First-principles data

La6As3P2Se (C2/m) was studied in r²SCAN+rVV10, where its elastic constant (C44) equals 72.6 GPa, its elastic constant (C55) equals 38.5 GPa, its elastic constant (C66) equals 34.6 GPa, its elastic constant (C15) equals 17.8 GPa, its elastic constant (C25) equals -9.4 GPa and its elastic constant (C35) equals -7.5 GPa.
Within r²SCAN, the 193Ir Mössbauer spectrum of Lu3Ir2Ge3 (Cmcm) is found to have an isomer shift against Ir metal (Ir) of 0.53 mm/s.
Within r²SCAN+rVV10, GdAuTe2 (P-42_1m) is found to have a distance to the next valence band of its spin of 0.00 eV.
SrIrO4 (C2/c) was studied in r²SCAN, where its electron density of states mass equals 2.4 m_e, its effective density of conduction states at 300 K equals 9.1e+19 per cm³, its distance to the next conduction band of its spin equals 0.30 eV, its hole mass equals 5.1 m_e, its hole density of states mass equals 5.9 m_e and its effective density of valence states at 300 K equals 3.6e+20 per cm³.
AgPdSnSe4 (Imma) was studied in r²SCAN, where its mean interband ε2 from 800 to 2500 nm equals 13.
Y2TiIr4P3 (P-4m2) was studied in r²SCAN, where its unscreened plasma energy of free electrons equals 2.14 eV, its least unscreened plasma energy over polarisations equals 2.01 eV, its lowest plasmon equals 19.64 eV, its sunlight absorbed by an opaque piece equals 56 %, its daylight through a 10 nm film equals 30 % and its width of hyperbolic range equals 0.00 eV.
Within r²SCAN+rVV10, Bi2InTe4 (R-3m) is found to have a nearest neighbours (Bi–Te) of 3.06 Å and a nearest neighbours (In–Te) of 3.08 Å.
The 99Ru Mössbauer spectrum of ScRu4Ge3 (I4/mmm) was studied in r²SCAN, where its isomer shift against Ru metal (Ru) equals -0.59 mm/s, its quadrupole coupling (Ru) equals -0.10 mm/s, its field gradient Vzz (Ru) equals -1.33 ×10²¹ V/m² and its field gradient's asymmetry (Ru) equals 0.48.
KCu2InF8 (I422) was studied in r²SCAN+U, where its field gradient Vzz (K) equals 2.92 ×10²¹ V/m², its field gradient's asymmetry (K) equals 0.00, its quadrupole coupling size (K) equals 4.26 MHz, its highest NQR line (K) equals 2.13 MHz, its field gradient Vzz (Cu) equals -17.0 ×10²¹ V/m² and its field gradient's asymmetry (Cu) equals 0.07.
Ta4InAlC2 (P-6m2) was studied in r²SCAN, where its bulk modulus equals 199 GPa.
Ag5Pb2O6 (P-31m) was studied in r²SCAN, where its volume equals 15.2 Å³/atom. In the lab, it shows a volume of 15.13 Å³/atom (diffraction).
Within r²SCAN, Sc3IrGa3 (C2/m) is found to have a resistivity times mean free path along worst axis of 76.5 ×10⁻¹⁶ Ω m².
Pd6Ga2P (P-62m) was studied in r²SCAN, where its states at the Fermi level per eV per atom of its element (Pd 4d) equals 0.23, its states at the Fermi level per eV per atom of its element (Ga 4s) equals 0.092, its states at the Fermi level per eV per atom of its element (Ga 4p) equals 0.32 and its states at the Fermi level per eV per atom of its element (P 3p) equals 0.46.
Within r²SCAN, CuCdGaS3 (Cm) is found to have a distance to the next valence band of 0.24 eV.
Ta2PtSe6 (C2/m) was studied in r²SCAN+rVV10, where its net magnetic moment equals 0.00 μB/atom.
Within r²SCAN+rVV10, Na6SrCl8 (Fm-3m) is found to have a mean Bader basin volume (Na) of 9.2 Å³, a mean Bader basin volume (Sr) of 17.5 Å³ and a mean Bader basin volume (Cl) of 35.4 Å³.
Within r²SCAN+rVV10, C11H14N2O4 (P-1) is found to have an electrons per atom (filled shells, N 2p) of 2.5 and a band centre from the valence band top (filled shells, N 2p) of -6.09 eV.
Ba2AlSbAs (P21/m) was studied in r²SCAN+rVV10, where its interband ε2 (0.5 eV) equals 2.3, its interband ε2 (0.75 eV) equals 4.4, its interband ε2 (1 eV) equals 7.4, its interband ε2 (1.25 eV) equals 7.2, its interband ε2 (1.5 eV) equals 4.3 and its interband ε2 (2 eV) equals 5.7.
Within r²SCAN shifted to the HSE06 gap, Ag4SeS (P4mm) is found to have a refractive index at 589 nm (across c) of 3.25 and a refractive index at 589 nm (along c) of 2.85.
W3Te2Se2S2 (P3m1) was studied in r²SCAN+rVV10, where its mean Bader basin volume (W) equals 14.6 Å³, its mean Bader basin volume (Te) equals 28.8 Å³, its mean Bader basin volume (Se) equals 25.6 Å³ and its mean Bader basin volume (S) equals 22.3 Å³.
Within r²SCAN+SOC, CPONCl2 (P2_1/c) is found to have a valence spin splitting of 0.00 meV, a valence spin splitting coefficient α of 0.00 eV Å, a conduction spin splitting of 0.00 meV and a conduction spin splitting coefficient α of 0.00 eV Å.
Within HSE06, CaY2BiO6 (R3) is found to have a calculated band gap of 1.29 eV.
Within HSE06, CsLiAg2Br4 (I222) is found to have a calculated band gap of 2.93 eV.
Within r²SCAN shifted to the HSE06 gap, Ca3Cu2O5 (Immm) is found to have a refractive index at 589 nm (along a) of 1.92, a refractive index at 589 nm (along b) of 2.86 and a refractive index at 589 nm (along c) of 2.33.
CoRhPd (P3m1) was studied in r²SCAN, where its magnetisation equals 0.94 T and its spin polarisation at Fermi level equals -47 %.
InAl7N8 (Cm) was studied in HSE06, where its calculated band gap equals 4.53 eV.
Within r²SCAN, Ba4Ag3Te (Pm) is found to have a states at the Fermi level of 0.66 per eV per atom.
Fr2UI6 (Fm-3m) was studied in r²SCAN+U, where its electron density of states mass equals 7.8 m_e, its effective density of conduction states at 300 K equals 5.5e+20 per cm³, its distance to the next conduction band of its spin equals 0.00 eV, its hole mass equals 4.0 m_e, its hole density of states mass equals 4.5 m_e and its effective density of valence states at 300 K equals 2.4e+20 per cm³.
Within HSE06, TlIn2GaCl4 (P2/m) is found to have a calculated band gap of 2.00 eV.
Rh4Pd5Si4 (I4/m) was studied in r²SCAN, where its reflectance (450 nm) equals 48 %, its reflectance (550 nm) equals 53 %, its reflectance (633 nm) equals 56 % and its reflectance (650 nm) equals 56 %.
Within r²SCAN+U+rVV10, (NH4)2VOF4 (Pna2_1) is found to have an electrons per atom (filled shells, O 2p) of 4.7, a band centre from the valence band top (filled shells, O 2p) of -3.25 eV, an electrons per atom (filled shells, F 2p) of 5.7 and a band centre from the valence band top (filled shells, F 2p) of -4.27 eV.
K3La3TiS8 (R-3m) was studied in r²SCAN+rVV10, where its field gradient Vzz (K) equals -1.79 ×10²¹ V/m², its field gradient's asymmetry (K) equals 0.37, its quadrupole coupling size (K) equals 2.61 MHz, its highest NQR line (K) equals 1.34 MHz, its field gradient Vzz (La) equals 10.4 ×10²¹ V/m² and its field gradient's asymmetry (La) equals 0.19.